Calculated properties

[MS2] beta-FeB (space group Pnma, orthorhombic): net magnetization = 0.6 Bohr magnetons per atom [lab value: saturation moment per atom = 0.55 μB (beta-FeB type, 4 K, magnetometry)]
[PBE] SnSi₄C₅ (space group P3m1, trigonal): frequency of the lowest Γ-point optical mode (negative values denote imaginary frequencies) = 101.9 cm-1, one-third of the trace of the high-frequency dielectric tensor = 7.647